## LiNaS4V2 (No. 164), in the NaLiTa2S4 lattice
DFT (r2SCAN) results
remark: doubtful: the gap is so narrow that the bands may be inverted
mean electron mass: 0.86 electron masses

## Al5As4Ga3P4 (No. 8)
PET-MAD-S 1.6 (machine-learned potential) results
shear modulus (Hill average): 42.08 GPa
Young's modulus (Hill average): 105.5 GPa
Poisson's ratio (Hill average): 0.254
Vickers hardness (empirical estimate): 6.354 GPa
longitudinal speed of sound in a polycrystal: 5.948 km/s
transverse speed of sound in a polycrystal: 3.415 km/s

## silicon sesquitelluride (No. 162)
hybrid DFT (HSE06) results
computed band gap: 0.00 eV
experiment: Si2Te3 (hexagonal, P-31c): band gap = 1.89 eV

## Al4Co2CuIr (No. 166)
HISS results
remark: doubtful: the cells may be in different spin or electronic states, so their differences needn't come from the stated change
volume: 12.1 Å³ per atom

## AlCa2NbO6 (No. 225), in the Sr2AlNbO6 lattice
hybrid DFT (HSE06) results
bulk modulus: 158 GPa

## MnTe5 (Cmmm)
rMS-RPBEl results
remark: not the ground state
net moment: 0.67 μB per atom

## FeB-type zirconium monosilicide
MACE-MPA-0 (machine-learned potential) results
energy of formation: -0.95 eV per atom
experiment: formation enthalpy = -37 kcal/mol, or -0.802 eV/atom (FeB type, 298 K)

## Ag2CsSe2Tl (No. 164)
DFT (r2SCAN) results
volume: 29.3 Å³ per atom

## WO3 (P4/nmm), +1.5% shear strain between [001] and [100]
GAM results
computed band gap: 0.61 eV
experiment: unstrained WO3 (γ, monoclinic I): band gap = 2.6 eV (298 K)

## C6N6O3 (No. 4), biaxially strained by +1.5% in the (001) plane
r²SCAN+rVV10 results
remark: doubtful: the cell may not be fully relaxed
mean electron mass: 2.54 electron masses

## V4NbCN4 (R3m)
GFN1-xTB (tight binding) results
volume: 8.1 Å³ per atom

## MnO4TiV (No. 8), biaxially strained by +1.6% in the (010) plane
v2-sregTM results
remark: doubtful: the average over energy may be far from the value at the Fermi level itself, and can even change the other way
density of states within about 0.2 eV of the Fermi level: 0.188 states/eV per atom

## Ce2O6Ti (No. 164)
r²SCAN+rVV10 results
computed smallest direct gap: 1.288 eV

## AlIn2O6Sc (No. 12)
GW (G₀W₀@HSE06) results
computed smallest direct gap: 3.674 eV

## HoInSe2 (No. 166)
DFT-PBEsol results
energy of formation: -1.24 eV per atom

## BaLaN5Ti2 (No. 123)
DFT-PBEsol results
energy of formation: -1.25 eV per atom

## AlCr6P (No. 200)
AM05 results
density of states within about 0.2 eV of the Fermi level: 0.645 states/eV per atom

## BaAu2SnSeS3 (P1)
SevenNet-0 (machine-learned potential) results
volume: 28.2 Å³ per atom

## Au3CoIn2Sn3 (No. 156), in the In2AgAu3Sn3 lattice
vdW-DF2 results
density of states within about 0.2 eV of the Fermi level: 0.658 states/eV per atom
largest spin moment on one atom: 1.635 μB

## Bi3Se4 (No. 166), biaxially strained by -2% in the (0001) plane
r²SCAN+D3(BJ) results
volume: 28.8 Å³ per atom
experiment: unstrained Bi3Se4 (R-3m): volume = 29.67 Å³/atom (diffraction)

## Ba2Cu3O5 (No. 71)
AM05 results
density of states within about 0.2 eV of the Fermi level: 0.321 states/eV per atom

## HfTi3O8 (C222)
DFT-PBEsol results
computed band gap: 2.27 eV

## Cu2Ge2SSe3 (No. 65)
vdW-DF-cx results
density of states within about 0.2 eV of the Fermi level: 0.503 states/eV per atom

## skippenite (Bi2Se2Te) (No. 166), biaxially strained by +1.5% in the (11-20) plane
HSE06+D3 results
computed band gap: 1.37 eV
experiment: unstrained Bi2Se2Te (alloy, R-3m): band gap = 0.25 eV (ARPES at 10-80 K)